PBE+D3(BJ) predicts that a sheet of WTe2 [Pmn21] (2 layers) has a work function Φ of 4.4 eV. Experimentally, WTe2 (Pmn21) has a work function of 4.9 eV ((001) face, laser ARPES).
r2SCAN predicts that the (100) face of NiPdGeSi [Pmn2_1] (film thickness 6.7 Å) has an average DOS within approximately ±0.2 eV of the Fermi level of 0.398 states/eV per atom.